[r2SCAN meta-GGA] trigonal As2CaO6 (space group P-31m, no. 162): r2SCAN phonon thermal conductivity in the a direction at 300 K from Boltzmann transport theory = 21.76 W/(m K), r2SCAN lattice thermal conductivity κL in the b direction at 300 K from the phonon Boltzmann equation = 21.76 W/(m K), c-axis phonon thermal conductivity κph at T = 300 K (Boltzmann transport equation, r²SCAN meta-GGA) = 7.81 W/(m K), thermal-conductivity-weighted median phonon mean free path at 300 K from r2SCAN BTE calculations = 34.9 nm, isotropic average of the lattice thermal conductivity tensor at 300 K without isotopic disorder (phonon Boltzmann equation, r2SCAN meta-GGA) = 17.26 W/(m K), four-phonon contribution to the total scattering rate of heat-carrying phonons at 300 K (BTE, r2SCAN) = 3.4 %
[phonons alone in r²SCAN, at 300 K] delta-Al3Pd2: electron mean free path λ at 300 K (r2SCAN, with any SOC correction) = 25.5 nm, phonon contribution to the electrical resistivity at 300 K at the r2SCAN level, with any spin-orbit coupling (SOC) correction included = 6.26 uOhm cm
[HSE06 hybrid DFT] trigonal Ba2F2Te (space group P-3m1, no. 164): computed minimum direct band gap = 3.08 eV
[r2SCAN meta-GGA] Gd3ZnAlS7 (space group P63) (remark: the magnetic order is undecided): total magnetic moment per atom = 0.00 μB/atom
[r2SCAN meta-GGA] ErCoRu (space group Imma): enthalpy of formation = -0.31 eV/atom
[r2SCAN meta-GGA] tetragonal C4TaZr4 (space group I4/m, no. 87): enthalpy of formation = -0.86 eV/atom
[r2SCAN meta-GGA] monoclinic Cu2Se3Tl (space group C2/m, no. 12), temperature: 300, grain: 20: maximum directional lattice thermal conductivity at 300 K from the Boltzmann transport equation with r2SCAN = 0.70 W/(m K), isotropic average of the lattice thermal conductivity tensor at 300 K without isotopic disorder (phonon Boltzmann equation, r2SCAN meta-GGA) = 0.54 W/(m K), four-phonon contribution to the total scattering rate of heat-carrying phonons at 300 K (BTE, r2SCAN) = 24.7 %, thermal-conductivity-weighted median phonon mean free path at 300 K from r2SCAN BTE calculations = 8.6 nm, r2SCAN phonon thermal conductivity in the a direction at 300 K from Boltzmann transport theory = 0.62 W/(m K), r2SCAN lattice thermal conductivity κL in the b direction at 300 K from the phonon Boltzmann equation = 0.70 W/(m K)
[r²SCAN0, of the electrons alone, at long wavelengths] triclinic O12Y4Zr3 (space group P-1, no. 2): optical birefringence = 0.046, RI = 1.949
[r2SCAN meta-GGA] monoclinic Al4CaO7 (space group C2/c, no. 15): B0 = 123 GPa; vs experiment: bulk modulus 123 GPa (single crystal, high-pressure synchrotron single-crystal X-ray diffraction)
[r²SCAN+rVV10] orthorhombic Li4Se4Sn (space group Pnma, no. 62) (remark: without LO-TO splitting): maximum zone-center phonon frequency (no LO-TO splitting) = 428 cm-1
[r2SCAN meta-GGA] orthorhombic Nb2O4Sr (space group Pbcm, no. 57), (010)-oriented surface: surface energy per unit area = 1.17 J m-2
[r²SCAN+rVV10] monoclinic GaLaTe2 (space group P2_1/m, no. 11), (11-2)-oriented surface: surface energy per unit area = 0.61 J m-2
[r2SCAN meta-GGA] trigonal BaCoO2 (space group P3_121, no. 152): D_calc = 5.73 g cm⁻³, energy above the convex hull of competing phases = 13 meV atom⁻¹, cohesion energy = 5.12 eV/atom
[TASK] orthorhombic K2O3Sn (space group Pnma, no. 62): computed Eg = 4.14 eV
[r²SCAN+U, with HSE06's ε∞] YWO4 (space group Cmmm): low-frequency dielectric constant = 45.1
[HSE06 hybrid DFT] tetragonal AsLuO4 (space group I4_1/amd, no. 141): computed minimum direct band gap = 5.98 eV
[r²SCAN, from the optical spectrum] cubic CMn3Sn (space group Pm-3m, no. 221): intraband plasma energy ħω_p = 2.54 eV
[AMSET without the carriers' screening of phonons (r²SCAN's bands fitted to HSE06's, with spin-orbit coupling)] tetragonal Ag2CdSiTe4 (space group I-42m, no. 121): n-type carrier mobility at 300 K computed with AMSET = 760 cm² V⁻¹ s⁻¹, maximum n-type power factor at 300 K (AMSET) = 4.7 μW/(cm K²), Seebeck coefficient calculated with AMSET at 300 K and an electron concentration of 10¹⁹ cm⁻³ = -85 μV K⁻¹, ZT at optimal n-type doping (T = 300 K, assumed κL) = 0.13, AMSET electron mobility along the second-best axis at 300 K = 758 cm² V⁻¹ s⁻¹, electron POP scattering rate at 300 K (undoped crystal) = 18.2 per ps
[r²SCAN, of the electrons alone, at long wavelengths] ilmenite-type MgSnO3 (space group R-3): optical birefringence = 0.089, RI = 1.890
[r2SCAN meta-GGA] GaAlAsP (space group R3m): computed Eg = 1.61 eV
[r2SCAN meta-GGA] 413 MAX phase AlN3Ti4: charge-current spin polarization Pj (majority spin positive) = 0.00 %, smallest principal plasma frequency = 1.67 eV, largest principal plasma frequency = 1.79 eV, electron mean free path–resistivity product λρ_0 = 53.7 10⁻¹⁶ Ω m², product of bulk resistivity and mean free path along the most favourable axis = 50.9 10⁻¹⁶ Ω m², highest ρλ among the transport axes = 55.2 10⁻¹⁶ Ω m²
[r²SCAN+rVV10] orthorhombic GeTa2 (space group Pnma, no. 62): enthalpy of formation = -0.40 eV/atom
[r2SCAN meta-GGA] monoclinic Ag2GeS3TeZn (space group Cm, no. 8): r2SCAN phonon thermal conductivity in the a direction at 300 K from Boltzmann transport theory = 1.04 W/(m K), r2SCAN lattice thermal conductivity κL in the b direction at 300 K from the phonon Boltzmann equation = 1.35 W/(m K), c-axis phonon thermal conductivity κph at T = 300 K (Boltzmann transport equation, r²SCAN meta-GGA) = 0.81 W/(m K), thermal-conductivity-weighted median phonon mean free path at 300 K from r2SCAN BTE calculations = 9.0 nm, isotropic average of the lattice thermal conductivity tensor at 300 K without isotopic disorder (phonon Boltzmann equation, r2SCAN meta-GGA) = 1.03 W/(m K), four-phonon contribution to the total scattering rate of heat-carrying phonons at 300 K (BTE, r2SCAN) = 26.6 %
[r²SCAN+rVV10 with independent particles and HSE06's gap] triclinic InS3Si (space group P1, no. 1): Abbe value = 14.4, spread of the absorption onset energy E_onset between polarisations = 0.05 eV, IPA optical dielectric constant = 5.82, theoretical maximum solar cell efficiency for a film 500 nm thick = 0.9 %, linear absorption coefficient at a wavelength of 589 nm = 0.00 per μm
[r2SCAN meta-GGA] rhombohedral AsGaSZn (space group R3m, no. 160): maximum directional lattice thermal conductivity at 300 K from the Boltzmann transport equation with r2SCAN = 20.39 W/(m K)
[HSE06, on the structure from r²SCAN+U, of the electrons alone, at long wavelengths] orthorhombic CaCuO3Sr (space group Imm2, no. 44): optical birefringence = 0.323, RI = 2.048
[r2SCAN meta-GGA] tetragonal Be2GeP4Sn (space group I-4, no. 82): enthalpy of formation = -0.30 eV/atom
[r²SCAN+U] tetragonal CaCu2La2O6 (space group I4/mmm, no. 139): G = 74 GPa, Young's modulus = 189 GPa
[r2SCAN meta-GGA] orthorhombic CaN8Si6 (space group Imm2, no. 44), (011)-oriented surface (remark: may be polar): surface energy per unit area = 2.35 J m-2
[r²SCAN, with independent particles] orthorhombic Ga3Th4Zn (space group Imm2, no. 44): film extinction coefficient at 193 nm = 2.16, film n at 193 nm = 1.68, absorber thickness for OD = 3 at λ = 193 nm = 50 nm
[r²SCAN+U+rVV10] Cu2CdO4 (space group I41/a): B0 = 155 GPa
[r2SCAN meta-GGA] tetragonal CuNdSb2 (space group P4/nmm, no. 129): G = 32 GPa, Young's modulus = 84 GPa